crystal, space group, case, theory, volume per atom [Å3/atom], experiment
HgBa2CuO4, P4/mmm, -, BLYP, 19.7, -
zinc-blende CdS, F-43m, -3% biaxial strain in the (111) plane, TPSS, 25.3, unstrained CdS (F-43m): volume = 24.81 Å³/atom (diffraction)
Sn2AuIn, Fm-3m, -, PET-OMAD-S (machine-learned potential), 23.3, -
zinc-blende MgS, -, -, PBEsol+U, 22.5, MgS (Fm-3m): volume = 17.61 Å³/atom (diffraction)
SrHf3O6, R32, -, TPSS, 13.0, -
SnSiGe2, Cm, +2% biaxial strain in the (001) plane, WC, 25.8, -
Mg4HfZrO8, C2/m, -, r²SCAN, 11.8, -
Zn5S2Se2Te, I-4m2, +3% axial strain in the [001] direction, LDA, 21.7, -
Ca2LaFeO6, R-3, -1.2% (0001) biaxial strain, PET-OMat-S (machine-learned potential), 13.4, -
In3GaTe4, I422, +3% (001) biaxial strain, PET-MAD-S 1.6 (machine-learned potential), 33.6, -
Al2PCl, P-6m2, -, rev-vdW-DF2, 26.4, -
Cd, I4/mmm, -, r²SCAN, 22.3, Cd (P63/mmc): volume = 21.59 Å³/atom (diffraction)
InAs, -, -, PET-OMat-S (machine-learned potential), 29.7, volume = 27.79 Å³/atom (diffraction)
Pt, Fm-3m, -, SCAN, 14.8, volume = 15.09 Å³/atom (diffraction)
Li2Ca4ZnCd, R-3m, -1.5% (0001) biaxial strain, PET-MAD-S 1.6 (machine-learned potential), 27.1, -
Mo2Se3Te, P3m1, +1.6% (0001) biaxial strain, LDA, 20.8, -
MoNbCN, Pmm2, -, PET-MAD-S 1.6 (machine-learned potential), 10.8, -
Ge3Si2, R3m, -, Tersoff (force field), 21.5, -
MgHg3Zn4S8, Pm, +0.75% uniaxial strain along [100], PBEsol, 21.9, -
skutterudite RhSb3, -, -, r²SCAN, 25.2, volume = 24.59 Å³/atom (diffraction)
SiGe, I-4m2, +3% axial strain in the [110] direction, PBEsol, 21.6, -
Ba3SrTaNbSe9, P3m1, -, MACE-MPA-0 (machine-learned potential), 31.9, -
wurtzite CdSe, -, -2% axial strain in the [0001] direction, bond-order (force field), 27.4, unstrained CdSe (P63mc): volume = 28.05 Å³/atom (diffraction)
W2Mo, P-3m1, -, EAM (force field), 15.9, -
ZrSi2-type HfGe2, -, -0.5% (001) biaxial strain, PET-OMAD-S (machine-learned potential), 17.3, unstrained HfGe2 (Cmcm): volume = 18.03 Å³/atom (diffraction)
GeNiSi, F-43m, -, PBE, 14.8, -
Ge3Sn, P-4m2, +2.4% axial strain in the [110] direction, GFN1-xTB (tight binding), 26.3, -
InAlN2, Cm, Cm order with 58% unlike pairs, PET-OMat-S (machine-learned potential), 13.1, -
WMo2Ni2, C2/m, -1% axial strain in the [100] direction, PBE, 13.9, -
SrAl3Ga, Cmme, -, PET-OMat-S (machine-learned potential), 22.3, -
rutile TiO2, P42/mnm, -, GFN1-xTB (tight binding), 9.3, volume = 10.41 Å³/atom (diffraction)
In2AlB3N6, P-6, -, PBE+D3(BJ), 12.7, -